Simulation summary

We ran PBEsol+D3 on SnPb3O8 [Pm, monoclinic] and found that its calculated VBM–CBM gap is 0.0 eV. When Rb2Te5 [C2/m, monoclinic] is calculated with GW (G₀W₀@r²SCAN), the calculated VBM–CBM gap is 1.2 eV. We ran HSE06 on Ca2MgPt2 [Immm, orthorhombic] and found that its calculated VBM–CBM gap is 0.0 eV. When the (001) face of Ca2MnN3 [P-1, triclinic] (11.5 Å thick layer) is calculated with HSE06 (remark: doubtful), the calculated VBM–CBM gap is 0.9 eV. When the (11-20) surface of CaPtAs [P-6m2] (4.2 Å film) is calculated with HSE06, the calculated VBM–CBM gap is 0.0 eV. In the lab, bulk CaPtAs (I41md) shows a band gap of 0 eV (a metal, no gap). We ran PBEsol on the (100) face of Mn2Ga5 [P4/mbm, tetragonal] (4.3 Å thick layer) and found that its calculated VBM–CBM gap is 0.0 eV. We ran HSE06 on the (11-20) surface of MgCd3Se3Te [P3m1] (4.4 Å film) and found that its calculated VBM–CBM gap is 3.2 eV. When the (11-20) face of Ru2PtNiAl4 [R-3m, rhombohedral] (6.3 Å thick layer) is calculated with HSE06, the calculated VBM–CBM gap is 0.0 eV.